DFT results

LDA run on CuAuNi₂ (P4/mmm) finished: magnetic moment = 0.2 μB per atom
mBEEF run on BiOsBa₂O₆ (R-3) (remark: not the ground state) finished: magnetic moment = 0.3 μB per atom
r2SCAN run on Pb₅InFe₆ (Imm2) finished: magnetic moment = 1.3 μB per atom
rSCAN run on NiTiGe (F-43m), on the lattice of TiNiSn finished: magnetic moment = 0.0 μB per atom
PBEsol0 run on MoCrLa₂O₈ (C2), +3% uniaxial strain along [001] finished: magnetic moment = 0.2 μB per atom
LDA run on InRuBa₂O₆ (Fm-3m), +1.5% biaxial strain in the (111) plane, other dimensions held (remark: not the ground state) finished: magnetic moment = 0.3 μB per atom
r2SCAN run on VHfO₄ (I4₁md) finished: magnetic moment = 0.2 μB per atom
PBEsol run on AlFe₂Ge (Fm-3m) finished: magnetic moment = 0.1 μB per atom
HISS run on FeZnP₂O₇ (P1) finished: magnetic moment = 0.4 μB per atom
r²SCAN+rVV10 run on GaMoOBr₄ (C2) finished: magnetic moment = 0.1 μB per atom
PBEsol run on Co₃FeSc₆Mg₂ (I4mm) finished: magnetic moment = 0.0 μB per atom
LDA run on Al₃Fe₄ (I4/mmm), +4.5% uniaxial strain along [001], other dimensions held finished: magnetic moment = 1.1 μB per atom
PBEsol+SOC run on AlNiCoNb (F-43m), at 6 GPa finished: magnetic moment = 0.2 μB per atom
PBEsol+SOC run on AlAu₆Mo (P4/mmm) (remark: not the ground state; doubtful: the run may have ended in a false, metastable or unconverged electronic or spin state) finished: magnetic moment = 0.0 μB per atom
r2SCAN run on iron monoaluminide (FeAl) (Imma), +1% biaxial strain in the (001) plane finished: magnetic moment = 1.1 μB per atom
HSE06 run on LaCo3Pd2 (Cmmm), -3% uniaxial strain along [010] (remark: doubtful: the cells may be in different spin or electronic states, so their differences needn't come from the stated change) finished: magnetic moment = 0.9 μB per atom
r2SCAN run on L10 iron platinum (P4/mmm) finished: magnetic moment = 1.8 μB per atom; vs observed: net moment = 1.7 μB/atom
r2SCAN run on VHf₂Se₄Te₂ (P3m1) finished: magnetic moment = 0.1 μB per atom
r2SCAN run on hcp cobalt, +1% uniaxial strain along [1-100] finished: magnetic moment = 1.7 μB per atom; vs observed: unstrained Co (P63/mmc): saturation moment per atom = 1.71 μB
r²SCAN+rVV10 run on Fe₂CrCSn (P4/mmm) finished: magnetic moment = 1.3 μB per atom
HSE06 run on SnRu₃CaGe (P-6m2) finished: magnetic moment = 0.3 μB per atom
PBEsol run on MnCa₂O₃ (Immm) finished: magnetic moment = 0.0 μB per atom
TASK run on Ba2LaRuO6 (P-1), +1% biaxial strain in the (100) plane, other dimensions held (remark: not the ground state) finished: magnetic moment = 0.3 μB per atom
LDA+U run on GdCuO2 (P63/mmc), -3% biaxial strain in the (0001) plane finished: magnetic moment = 1.8 μB per atom